Computed values

Task: estimate the DFT (r2SCAN) result for BaSc4Zr2GeC4 [P21/m].
Answer: bulk modulus K 61 GPa

Q: What does r2SCAN+rVV10 give for BiGaS3 [No. 6]?
A: The density ρ is 5.25 g/cc, the energy relative to the most stable decomposition products is 16 meV per atom and the E_coh per atom is 3.58 eV/atom.

Q: What does DFT (r2SCAN) give for NaSr7Ir4Ta4O24 [No. 1]?
A: The density ρ is 8.35 g/cc, the energy relative to the most stable decomposition products is 14 meV per atom, the E_coh per atom is 6.16 eV/atom and the DOS at EF is 0.29 per eV per atom.

Q: What does DFT (r2SCAN) give for Rb3Ba5TiNb3O15(O2) [No. 1]?
A: The ΔEf is -2.86 eV/atom.

Q: What does DFT (r2SCAN) give for the (100) surface of SmRh2Ge2 [P4/nmm]?
A: The work function is 4.09 eV.

Q: What does DFT (r2SCAN) give for Ti6Sn3C4 [No. 187]?
A: The density ρ is 6.21 g/cc, the E_coh per atom is 6.05 eV/atom and the DOS at EF is 0.269 per eV per atom.

Q: What does the study of adsorption in HSE06+D4 (starting from r2SCAN's structures) give for an YAu3(112) slab [No. 139]?
A: The oxygen adsorption energy E_ads at the HSE06-D4 level is 0.44 eV.

Task: estimate the DFT (r2SCAN) result for a Ti2GaC MAX phase(0001) slab [No. 194].
Answer: specific surface energy 2.28 J m-2

Q: What does r2SCAN+rVV10 give for neutral Vac_Te in NaYTe2 [No. 166] (Te-rich)?
A: The E_f is 4.36 eV.

Task: estimate the GW (G0W0@r2SCAN) result for ordered In0.5Al0.5Sb [No. 122] (start: r²SCAN).
Answer: computed band gap Eg 1.40 eV

Q: What does DFT (r2SCAN) give for CsZr14S12 [No. 65]?
A: The elastic shear modulus is 37 GPa and the elastic modulus is 96 GPa.

Task: estimate the r2SCAN+rVV10 result for KRh4Ga5 [P4/nmm].
Answer: density ρ 6.93 g/cc, energy relative to the most stable decomposition products 99 meV per atom, E_coh per atom 4.47 eV/atom and DOS at EF 0.36 per eV per atom

Q: What does r2SCAN+rVV10 give for antiperovskite Rb3AuO [No. 221]?
A: The bulk modulus K is 20 GPa.

When AlO(OH) (Cmc21) is measured, the volume is 8.16 Å³/atom (diffraction).
Q: What does DFT (r2SCAN) give for AlO(OH) [Cmc21]?
A: The average volume per atom is 8.0 A^3/atom.

Q: What does DFT (r2SCAN) give for a Ni4B3(001) slab [No. 62] (no spin)?
A: The specific surface energy is 2.48 J m-2.

Task: estimate the DFT (r2SCAN) result for La6As2PF6 [P-31m].
Answer: density ρ 5.83 g/cc, energy relative to the most stable decomposition products 34 meV per atom, E_coh per atom 5.64 eV/atom and DOS at EF 0.41 per eV per atom